Calculated properties

When AlIn2Se3 (P1, triclinic) (+3.6% uniaxial strain along [010]) is calculated with HSE06+D3, the cell parameter a is 6.816 Å, the lattice parameter b is 7.038 Å, the c-axis length is 8.757 Å, the mass per unit volume is 4.724 g/cc, the average distance from each atom to its closest neighbor is 2.500 Å and the minimum distance from Al to its nearest neighbors is 2.416 Å. We ran HSE06+D3 on YOCl (R-3m) and found that its cell parameter a is 3.776 Å, its c-axis length is 28.32 Å, its mass per unit volume is 3.998 g/cc and its average distance from each atom to its closest neighbor is 2.430 Å. Experiment gives it a = 3.776, c = 27.95 Å. We ran r²SCAN on MgCu5S5Se (P3m1, trigonal) (-0.75% biaxial strain in the (0001) plane) and found that its cell parameter a is 3.709 Å, its c-axis length is 18.49 Å, its mass per unit volume is 4.381 g/cc, its average distance from each atom to its closest neighbor is 2.261 Å, its minimum distance from Mg to its nearest neighbors is 2.366 Å and its distance from magnesium to the furthest atom in its first coordination sphere is 2.446 Å. When MgTaAu6 (P4/mmm, tetragonal) is calculated with r²SCAN, the cell parameter a is 4.093 Å, the c-axis length is 8.386 Å, the mass per unit volume is 16.39 g/cc, the average distance from each atom to its closest neighbor is 2.894 Å, the minimum distance from Au to its nearest neighbors is 2.894 Å and the distance from gold to the furthest atom in its first coordination sphere is 2.959 Å. We ran r2SCAN+D3(BJ) on Hf3TiS4Se4 (P-3m1, trigonal) (+0.5% biaxial strain in the (0001) plane) and found that its cell parameter a is 3.653 Å, its c-axis length is 23.93 Å, its mass per unit volume is 6.170 g/cc, its average distance from each atom to its closest neighbor is 2.575 Å, its minimum distance from Se to its nearest neighbors is 2.573 Å and its distance from selenium to the furthest atom in its first coordination sphere is 2.642 Å. We ran r²SCAN on Sn3S (Pmm2, orthorhombic) and found that its cell parameter a is 4.238 Å, its lattice parameter b is 5.863 Å, its c-axis length is 4.357 Å, its mass per unit volume is 5.955 g/cc and its average distance from each atom to its closest neighbor is 2.805 Å. When C12H10Cl2HgN2O4 (P-1) (at 1 GPa) is calculated with r2SCAN+D3(BJ), the cell parameter a is 3.692 Å, the lattice parameter b is 6.301 Å, the c-axis length is 14.25 Å, the mass per unit volume is 2.671 g/cc, the average distance from each atom to its closest neighbor is 1.266 Å and the minimum distance from N to its nearest neighbors is 1.327 Å. Experimentally, C12H10Cl2HgN2O4 (P-1) has a = 3.83, b = 6.563, c = 14.583 Å (single crystal, 298 K, single-crystal X-ray diffraction, on the paper's own axes). We ran GGA-PBEsol on Sc6IrCo5 (Cmmm) and found that its cell parameter a is 4.382 Å, its lattice parameter b is 13.14 Å, its c-axis length is 6.186 Å, its mass per unit volume is 7.055 g/cc, its average distance from each atom to its closest neighbor is 2.661 Å and its minimum distance from Sc to its nearest neighbors is 2.654 Å. We ran GGA-PBEsol on Li2EuGeS4 (I-42m) and found that its cell parameter a is 6.488 Å, its c-axis length is 7.449 Å, its mass per unit volume is 3.884 g/cc, its average distance from each atom to its closest neighbor is 2.373 Å, its minimum distance from S to its nearest neighbors is 2.225 Å and its distance from sulfur to the furthest atom in its first coordination sphere is 2.416 Å. In the lab, it shows a = 6.545, c = 7.696 Å and a density of 3.694 g/cm³ (tetragonal, 173 K, calculated from X-ray cell). We ran r²SCAN on Ti5Mo4 (P-3m1, trigonal) and found that its cell parameter a is 4.586 Å, its c-axis length is 7.946 Å, its mass per unit volume is 7.151 g/cc, its average distance from each atom to its closest neighbor is 2.528 Å, its minimum distance from Ti to its nearest neighbors is 2.511 Å and its distance from titanium to the furthest atom in its first coordination sphere is 3.248 Å. We ran HSE on BiNi2GaO6 (R3, rhombohedral) (-2.4% biaxial strain in the (11-20) plane) and found that its cell parameter a is 5.068 Å, its c-axis length is 13.64 Å, its mass per unit volume is 7.906 g/cc, its average distance from each atom to its closest neighbor is 1.925 Å, its minimum distance from Ni to its nearest neighbors is 1.829 Å and its distance from nickel to the furthest atom in its first coordination sphere is 2.170 Å. We ran r²SCAN on SnGeSi4N8 (Pm) (+1% uniaxial strain along [100]) and found that its cell parameter a is 7.901 Å, its lattice parameter b is 3.011 Å, its c-axis length is 7.904 Å, its mass per unit volume is 4.223 g/cc, its average distance from each atom to its closest neighbor is 1.760 Å and its minimum distance from Sn to its nearest neighbors is 1.939 Å.